Na2CuIn3 (Cm) by Meep, on r²SCAN => wire-grid PER at 248 nm 11.4 dB, transmittance of the wire-grid polariser at a wavelength of 248 nm 40 %
YCo2SiC (Cmcm) by r²SCAN => density 6.38 g/cm³, formation energy with respect to competing phases -21 meV atom⁻¹, cohesive energy of the solid 5.71 eV atom⁻¹, Fermi-level density of states 0.33 per eV per atom
NbTe5 (Cmcm) by r²SCAN => energy width of the hyperbolic regime 0.02 eV, chroma in the L*a*b* color space 2, lightness in CIE L*a*b* colour space 74, a* -1, b* (yellowness/blueness) 1, minimum plasma energy over polarizations 0.91 eV
BaPt₂Sb₂ (C2/m) by r²SCAN+rVV10 => energy width of the hyperbolic regime 0.00 eV, chroma in the L*a*b* color space 8, lightness in CIE L*a*b* colour space 72.3, a* 3, b* (yellowness/blueness) 8, minimum plasma energy over polarizations 2.49 eV
Cu₂ZnSiTeSe₃ (Cm) by AMSET without the carriers' screening of phonons (r²SCAN's bands fitted to HSE06's, with spin-orbit coupling) => μ_e (AMSET, 600 K) 251 cm² V⁻¹ s⁻¹, AMSET power factor at 600 K and optimal electron doping 11.4 μW/(cm K²), AMSET thermopower at n = 10¹⁹ cm⁻³ and T = 600 K -199 μV K⁻¹, zT_max (n-type, 600 K, assumed κ_lat) 0.44, electron mobility μ_e at 600 K along the second-highest-mobility axis (AMSET) 240 cm² V⁻¹ s⁻¹, 1/τ_POP (electrons, pure crystal, 600 K) 34.8 per ps
NaNb5Se8 (C2/m) by r²SCAN => volume per atom 21 Å^3/atom
CaGaGe (P6₃/mmc) by r²SCAN, from the Fermi surface => ⟨ħω_p⟩ 2.28 eV
Ti2Cu3 (P4/nmm) by r²SCAN+rVV10, for the best-conducting or the mean polarisation (remark: above a zero of ε1 at 0.66 eV that is too damped to count) => lowest plasmon resonance energy (max-conductivity or avg. polarization) 14.42 eV
TaV₂C₂ (R3̄m) by r²SCAN => density 9.21 g/cm³, formation energy with respect to competing phases 65 meV atom⁻¹, cohesive energy of the solid 7.08 eV atom⁻¹, Fermi-level density of states 0.49 per eV per atom
Ti₃NbC₄ (R3̄m), spin-orbit: if heavy by r²SCAN => lowest principal value of ρ_e-ph at 300 K from r2SCAN with any correction for spin-orbit interaction 18.55 μΩ cm, ρ_max/ρ_min over directions (r2SCAN, SOC-corrected where applicable) 1.19, electrical resistivity due to phonon scattering at 77 K in the Ziman approximation, using r2SCAN with any correction for spin-orbit interaction 1.29 μΩ cm, d ln ρ_e-ph/dT at T = 300 K (r2SCAN, SOC-corrected where applicable) 0.492 % per K, Drude relaxation time at 300 K 10.1 fs, unscreened plasma frequency ω_p from the r²SCAN functional 4.83 eV
cadmium cyanamide (R3̄m) by HSE => theoretical energy band gap 3.6 eV
aluminum selenide (Cc) by derived from AMSET without the carriers' screening of phonons (r²SCAN's bands fitted to HSE06's, with spin-orbit coupling), and from the phonons' Boltzmann equation (r²SCAN) => figure of merit zT at 600 K and optimal hole doping, with κ_l scaled from its 300 K value 0.103
calcite-type GaBO3 (R-3c) by Boltzmann equation in r²SCAN => off-diagonal share of the lattice thermal conductivity at 300 K from r2SCAN Boltzmann transport 2.10 %, κ_L anisotropy (max/min) at 300 K from the r²SCAN phonon BTE 1.04, r2SCAN BTE phonon thermal conductivity κ_ph in the direction of poorest heat conduction at 300 K 16.91 W/(m·K), r2SCAN BTE mode-averaged phonon linewidth normalized by frequency at 300 K 1.09 %, average κ_L (r2SCAN, 300 K) 17.1 W/(m·K)
CdGaON (Pca21) by r²SCAN => lattice contribution to the thermal conductivity along a at 300 K (Boltzmann transport, r2SCAN functional) 13.14 W/(m·K), lattice thermal conductivity along the b axis at 300 K (BTE, r2SCAN) 12.23 W/(m·K), lattice thermal conductivity along the c axis at 300 K (BTE, r2SCAN) 16.88 W/(m·K), phonon MFP at 50% of cumulative κ_L at 300 K from the Boltzmann transport equation with r2SCAN 124.5 nm, κ_L (avg., isotopically pure, 300 K, r2SCAN-BTE) 14.68 W/(m·K), four-phonon scattering fraction for heat-carrying modes at 300 K from the Boltzmann transport equation with r2SCAN 6.9 %
Bi₂CdO₄ (I4₁/amd) by HSE => volume per atom 18 Å^3/atom; vs observed: volume 17.49 Å³/atom (293 K, diffraction)
HgTl5Te2 (Pbam), (120) surface by r²SCAN => E_surf 0.2 J m-2
Ca₂(O₂)F₂ (C2/m) by evGW0 => theoretical energy band gap 8.0 eV
skutterudite Ge₃Ir₂Se₃ by r²SCAN+rVV10 => modulus of rigidity (G) 78 GPa, Young's modulus 194 GPa
BaZn2Sn2 (P4/nmm), (112) surface by r²SCAN => E_surf 0.6 J m-2
W₂AlSi₃ (P4mm), wavelength: 555, thickness: 200 by PBEsol, from the optical spectrum => ω_p,intra 3.48 eV
BaAg₄Te₃ (Cmcm), wavelength: 850, thickness: 1500, diameter: 30, bias: 3, gap: HSE06, bands: hse06 by AMSET (on HSE06's bands) => photodiode electron mobility μ_n 384.7 cm² V⁻¹ s⁻¹, photodiode hole mobility μ_h 86.9 cm² V⁻¹ s⁻¹
Sm3Ga2Sn3 (Cmcm) by r²SCAN => heat of formation -0.8 eV atom⁻¹
Zn3BeS4 (I-42m), temperature: 300 by Boltzmann equation in PET-MAD, on a structure that the potential relaxed and DFT didn't => average phonon thermal conductivity at 300 K from Boltzmann transport with an ML potential 18.55 W/(m·K), maximum directional lattice thermal conductivity κ_lat at T = 300 K (BTE with MLIP force constants) 19.07 W/(m·K), MLIP-BTE phonon thermal conductivity at 300 K, minimised over all directions 17.51 W/(m·K), max-to-min anisotropy ratio of the phonon thermal conductivity at 300 K from BTE calculations with a machine-learned force field 1.09, isotopically pure mean κ_L at 300 K (MLIP, BTE) 19.90 W/(m·K), MLIP-BTE average phonon linewidth normalized by frequency at 300 K 0.69 %
Ca₄Fe₉O₁₇ (P1) by r²SCAN+U => volume per atom 12 Å^3/atom
Mg4TiN4 (P-1) by r²SCAN => volume per atom 12 Å^3/atom
Cu₆CrO₈Cl (Fm3̄m) by r²SCAN+U (remark: without scattering by electrons or spins; metallic, and in good metals electrons carry most of the heat; the lattice part leaves out scattering by electrons, so may be too high) => κ_ph,a (300 K, r2SCAN+U BTE) 9.03 W/(m·K), b-axis κ_L at 300 K from the phonon BTE with r2SCAN+U 9.03 W/(m·K), κ_L along c at 300 K (r2SCAN+U, phonon BTE) 9.03 W/(m·K), maximum directional κ_L at 300 K from the r2SCAN+U phonon Boltzmann transport equation 9.03 W/(m·K), directionally averaged isotopically pure lattice thermal conductivity κ_lat at 300 K from the Boltzmann transport equation with r²SCAN+U 9.46 W/(m·K)
MnGaGeO₅ (Pnnm) by r²SCAN+U, with HSE06's ε∞ => static k value 8
Sn₅W₈O₂₂ (P6₃/m) by Boltzmann equation in r²SCAN => off-diagonal share of the lattice thermal conductivity at 300 K from r2SCAN Boltzmann transport 8.91 %, r2SCAN BTE mode-averaged phonon linewidth normalized by frequency at 300 K 1.65 %
CdInAsS (R3m) by perturbation theory (r²SCAN) => AMSET input high-frequency relative permittivity 8.5
CaPtGa₄ (Cmcm) by r²SCAN => net transport spin polarization along the majority-spin direction 0.00 %, min. plasma freq. over all directions 4.20 eV, largest principal value of the plasma frequency tensor 5.96 eV, ρλ 16.1 10⁻¹⁶ Ω m², ρλ along the best axis 11.9 10⁻¹⁶ Ω m², ρλ along the worst axis 22.0 10⁻¹⁶ Ω m²
SmInS₃ (Pmc2₁) by r²SCAN => heat of formation -1.6 eV atom⁻¹
TlTmTe₂ (R3̄m) by r²SCAN (remark: 4f levels left out) => theoretical smallest direct band-gap energy E_g,dir 1.85 eV